| Formula | Symmetry | System | Theory | Remark | Theoretical electronic band gap [eV] | measured |
|---|---|---|---|---|---|---|
| Cd6Se5Te | R3 | +3% uniaxial strain along [0001] | r2SCAN+D3(BJ) | - | 0.96 | - |
| Cd2SSe | - | 2D slab | revTPSS | - | 0.48 | - |
| Pb3Si3C4Ge2 | P3m1, #156 | on the lattice of Sn3Si3C4Ge2 | LDA | - | 0.00 | - |
| SnSeTe | P3m1 | - | LDA | - | 0.00 | - |
| PbCdSeTe | R3m | on the lattice of HgCdSeTe | r2SCAN | - | 0.00 | - |
| Sn2SSe3 | P2/m, #10 | +3.6% biaxial strain in the (001) plane, other dimensions held | optB88-vdW | - | 0.24 | - |
| 3R-gallium(II) selenide | - | -1.6% biaxial strain in the (0001) plane | HSE06@PBE | doubtful: the step to a band edge, which was taken from another method's bands, may not hold here | 1.76 | unstrained GaSe (R3m): band gap = 2.0 eV |
| Hf2TiVO8 | Cm | - | r2SCAN | - | 1.09 | - |
| Pb3Si3N8 | Pm, #6 | - | HSE06 | - | 1.31 | - |
| WReS3Se | P3m1 | - | rVV10 | - | 0.00 | - |
| Co6WTa | P-6m2, #187 | -0.75% biaxial strain in the (0001) plane | rSCAN | - | 0.00 | - |
| Zn2Hg3Mg3Se8 | Cmm2, #35 | - | r2SCAN | - | 1.05 | - |
| CoFe4 | R-3m, #166 | -3.6% biaxial strain in the (0001) plane | rSCAN | doubtful | 0.00 | - |
| ZrHfCs2Br6 | P-3m1, #164 | - | PBEsol | - | 0.00 | - |
| MoWSSe3 | P3m1, #156 | +2% uniaxial strain along [11-20], other dimensions held | GW (G0W0@LDA) | doubtful | 1.04 | - |
| AlBiLa2O6 | P-6m2, #187 | - | PBEsol0 | - | 3.86 | - |
| indium monotelluride | C2/m, #12 | - | HSE06@PBE | doubtful: the step to a band edge, which was taken from another method's bands, may not hold here | 0.47 | InTe (I4/mcm): band gap = 0.22 eV (polycrystal, optical absorption) |
| monoclinic nickel diphosphide | C2/c, #15 | - | PBE | doubtful | 0.46 | optical gap = 0.73 eV (300 K, direct) |
| rhombohedral Sb | R-3m | +2% biaxial strain in the (0001) plane | r2SCAN+D3(BJ) | - | 0.00 | unstrained Sb (amorphous): band gap = 0.1 eV |
| Sn2GeSiO8 | Pm, #6 | +1.5% biaxial strain in the (001) plane | LDA | - | 1.29 | - |
| Hg2MnS3 | I-4m2, #119 | - | r2SCAN+rVV10 | - | 0.52 | - |
| Hf2SnSiO8 | I-4m2 | +2% biaxial strain in the (100) plane | HSE06@PBE | - | 4.61 | - |
| Mn3CrO8 | C2/m, #12 | +1.6% uniaxial strain along [001], other dimensions held | PBE | - | 0.00 | - |
| CoAl3 | P4/mmm | +2.4% uniaxial strain along [100] | r2SCAN | - | 0.00 | - |